Within PET-OMat-S (machine-learned potential), NaCl-type gadolinium(III) nitride is found to have a volume per atom of 15.5 A^3/atom. Experimentally, it has a volume of 15.62 Å³/atom (diffraction).

Ge1 N4 Si1 Zn2 in P2_1 ((001) in-plane biaxial strain of +0.5%) was studied in LDA, where its volume per atom equals 10.6 A^3/atom.

Within PBE, KAgIn2Se4 in I-4 (at 4 GPa) is found to have a volume per atom of 26.2 A^3/atom.

zinc blende scandium(III) nitride (P = 4.5 GPa) was studied in PBEsol, where its volume per atom equals 13.8 A^3/atom. Experimentally, ScN (Fm-3m) at ambient pressure has a volume of 11.46 Å³/atom (diffraction).

Within MACE-MPA-0 (machine-learned potential), Nb3 Sn2 Ta3 in Pmm2 is found to have a volume per atom of 18.8 A^3/atom.

Within PBE, C1 N2 Te1 Zn6 in Pmn2_1 ((100) in-plane biaxial strain of +1.2%) is found to have a volume per atom of 20.0 A^3/atom.

Within r2SCAN, In2 N4 Sc1 Y1 in P3m1 ((11-20) in-plane biaxial strain of +3%) is found to have a volume per atom of 16.3 A^3/atom.

CdSnS2 in P4mm was studied in rev-vdW-DF2, where its volume per atom equals 24.4 A^3/atom.

Within MACE-MPA-0 (machine-learned potential), NiCO3 in R-3c is found to have a volume per atom of 9.2 A^3/atom. As measured, it has a volume of 9.05 Å³/atom (diffraction).

Bi1 K1 Mg1 in P4/nmm was studied in PBEsol, where its volume per atom equals 33.0 A^3/atom.

Within r2SCAN, rhombohedral perovskite lanthanum aluminum oxide ((0001) in-plane biaxial strain of +2%) is found to have a volume per atom of 11.2 A^3/atom. As measured, unstrained LaAlO3 (R-3c) has a volume of 11.05 Å³/atom (diffraction).

Within MACE-MPA-0 (machine-learned potential), vacancy-ordered double perovskite Rb2SeBr6 in Fm-3m is found to have a volume per atom of 35.9 A^3/atom.